We ran DFT (PBEsol) on tetragonal Ni2Ir3Zn3 (P4/mmm) and found that its rigidity modulus is 107 GPa and its tensile modulus is 276 GPa. We ran r²SCAN+rVV10 on orthorhombic MgBe2SeS2 (Imm2) and found that its atomic volume is 17.6 Å^3/atom. When monoclinic La6Ce3N10 (C2/m) is calculated with DFT (PBEsol), the formation enthalpy is -1.35 eV per atom. We ran r²SCAN+rVV10 on triclinic Hg(UO2)2(SeO4)3 (P-1) and found that its atomic volume is 15.1 Å^3/atom. We ran r2SCAN meta-GGA on rhombohedral TlSmSe2 (R-3m) and found that its formation enthalpy is -1.61 eV per atom. When the (111) face of cubic Lu2CdSe4 (Fd-3m) is calculated with r²SCAN+rVV10, the E_surf is 0.81 J/m^2. We ran r2SCAN meta-GGA on the (103) surface of SmIr2Si2 (I4/mmm) and found that its vacuum work function is 4.19 eV. We ran an estimate of Ce³⁺'s light (PBEsol ΔSCF and a learned potential's force constants, scaled to measurement) on NaLiCaBr4 (Pnma) and found that its est. Ce(III) 5d-to-4f transition energy in emission is 3.51 eV. When L12 TiNi3 (Pm-3m) is calculated with r2SCAN meta-GGA, the volumetric mass density is 8.16 g/cc, the energy above the convex hull of competing phases is 17 meV per atom, the cohesive energy is 5.11 eV per atom and the total DOS at the Fermi energy is 0.18 per eV per atom. We ran r²SCAN+rVV10 on NaSr5Ca2MnMo7O32 (P-4) and found that its volumetric mass density is 4.47 g/cc and its energy above the convex hull of competing phases is 24 meV per atom. When the (010) face of orthorhombic LiGaSe2 is calculated with r²SCAN+rVV10, the E_surf is 0.51 J/m^2. When the (100) face of rock-salt CsF (Fm-3m) (against: Si) is calculated with r²SCAN+rVV10, the IE (semilocal DFT) is 5.89 eV and the electron affinity χ from a semilocal functional is -0.19 eV. We ran r²SCAN+rVV10 on the (010) surface of PbBiMn2AlO8 (Cm) and found that its E_surf is 1.40 J/m^2. We ran r2SCAN meta-GGA on the (102) face of monoclinic Cs5Ge3 (C2) and found that its E_surf is 0.09 J/m^2. We ran r2SCAN meta-GGA on orthorhombic BaThRh2 (Pmmn) and found that its magnetic moment is 0.00 μB/atom. We ran r2SCAN meta-GGA on monoclinic MgCd2O3 (C2/m) and found that its rigidity modulus is 66 GPa and its tensile modulus is 173 GPa. When α-NiMoO4 is calculated with r²SCAN+U+rVV10 (remark: the magnetic order is undecided), the largest atomic magnetic moment is 1.69 μB, the μ_0M is 0.32 T and the energetic preference for ferromagnetism over the lowest-lying alternative ordering is 0.0 meV per magnetic atom. When it is measured, the ordered moment is 1.62 μB (for Ni, 1.5 K, neutron powder diffraction). We ran r2SCAN meta-GGA on CoB (Cmcm) (remark: the magnetic order is undecided) and found that its largest atomic magnetic moment is 0.24 μB, its μ_0M is 0.00 T, its unsigned degree of spin polarisation at E_F is 0.00 % and its energetic preference for ferromagnetism over the lowest-lying alternative ordering is 0.0 meV per magnetic atom. When AgBiO2 (C2/c) is calculated with r2SCAN meta-GGA, the computed E_g (direct) is 1.29 eV. We ran DFT (PBEsol) on monoclinic Ti4V2Ga2Ge4C3 (C2/c) and found that its incompressibility is 151 GPa. When rhombohedral Sr6Ag3Te8 (R-3m) is calculated with r2SCAN meta-GGA, the atomic volume is 40.2 Å^3/atom. We ran HSE06 hybrid DFT on trigonal MgTa2O6 (P321) and found that its magnetic moment is 0.00 μB/atom. We ran r²SCAN+U on monoclinic KSr7Cu4(AsO4)7(SO4) (Pm) and found that its largest atomic magnetic moment is 0.71 μB, its μ_0M is 0.00 T and its energetic preference for ferromagnetism over the lowest-lying alternative ordering is -10 meV per magnetic atom. When cinnabar-type HgTe (start: HSE06) is calculated with G0W0 from HSE06, the lowest direct QP gap from one-shot GW starting from HSE06 is 1.32 eV and the smallest vertical gap relative to the band gap E_g, both from HSE06-based G₀W₀ is 0.25 eV. Experiment gives HgTe (zincblende, F-43m) a band gap of 0.0 eV (298 K, zero-gap, direct).